crystal; space group; system; functional; remark; result; lab value
Nb2CN; R-3m, no. 166; -2.25% biaxial strain in the (0001) plane; DFT-PBEsol; -; calculated E_gap 0.0 eV; -
LiHZnP2O7; P-1, no. 2; -; MACE-MPA-0 (machine-learned potential); without LO-TO splitting; ω_max(Γ) 1628 cm⁻¹; -
zinc-blende AlAs; F-43m; -; GW (G0W0@LDA); -; calculated E_gap 1.9 eV; band gap = 2.17 eV (298 K)
Mg3CdZn2Se6; P3m1, no. 156; -; DFT-PBEsol; -; bulk modulus B 53 GPa; -
AgBiOCl2; Cmcm, no. 63; -; rev-vdW-DF2; -; volume per atom 21 Å³ per atom; -
tetragonal GeO2; -; -; MACE-MPA-0 (machine-learned potential); -; wavenumber of the lowest-lying optical phonon at the Brillouin zone centre (negative if imaginary) 159.7 cm⁻¹; -
TiWCr2C2; P4mm, no. 99; -0.75% uniaxial strain along [110]; PET-MAD-S 1.6 (machine-learned potential); -; "strain energy Es 1.067 meV atom⁻¹; uniaxial tensile stress (negative in compression) -4.087 GPa"; -
fcc Co; -; spins alternating (001) planes; DFT-PBEsol; -; "electronic DOS in a window of about ±0.4 eV centered on the Fermi energy 2.166 states/eV per atom; largest local spin magnetic moment μ_spin 0.000 μB; energy relative to the ferromagnetically initialized state 129.5 meV per Co atom"; Co (cubic close-packed (fcc), nanocrystalline, Fm-3m): ordered moment = 1.8 μB (film, 21.6 nm, for Co, 300 K, SQUID magnetometry)
Ba3WSe6; Fm-3m, no. 225; -; DFT-r2SCAN; -; "volumetric mass density 5.388 g/cm^3; avg. NN distance rNN 2.820 angstrom; a-axis lattice constant 10.97 angstrom; average Se-site bond length (first coordination sphere) 2.490 angstrom"; -
MnFe4B2Si; I4/mcm, no. 140; -; DFT-PBE; -; net spin moment 1.1 Bohr magnetons per atom; MnFe4B2Si (alloy, tetragonal Cr5B3 type, I4/mcm): saturation moment per atom = 1.065 μB (5 K, SQUID magnetometry)
WGeSi; C2/m, no. 12; -; MACE-MPA-0 (machine-learned potential); -; volume per atom 14 Å³ per atom; -
HfWN2; P-6m2, no. 187; at 8 GPa; DFT-PBEsol; -; volume per atom 10 Å³ per atom; -